crystal; space group; case; observed; functional; volume [Å³ per atom]
MgZnSSe; Pmm2; at 0.5 GPa; -; DFT-r2SCAN; 23
BN; Fmm2; -; BN (F-43m): volume 5.91 Å³/atom (diffraction); rev-vdW-DF2; 9
ScAs3Se4Te2; Cm; -; -; r2SCAN+D3(BJ); 26
Ti5TaN6 (titanium tantalum nitride); P-3m1; -; -; DFT-PBEsol; 9
PdPtCl6 (palladium platinum chloride); R-3; -; -; r2SCAN+rVV10+SOC; 21
Na2MgCl4 (sodium magnesium chloride); Cmmm; -; -; DFT (LDA); 22
Ti2VMoN2 (titanium vanadium molybdenum nitride); Imm2; -1% uniaxial strain along [001]; -; optPBE-vdW; 12
intermetallic Ca2Pd2Zn; C2/m; -; -; DFT-HSE06; 22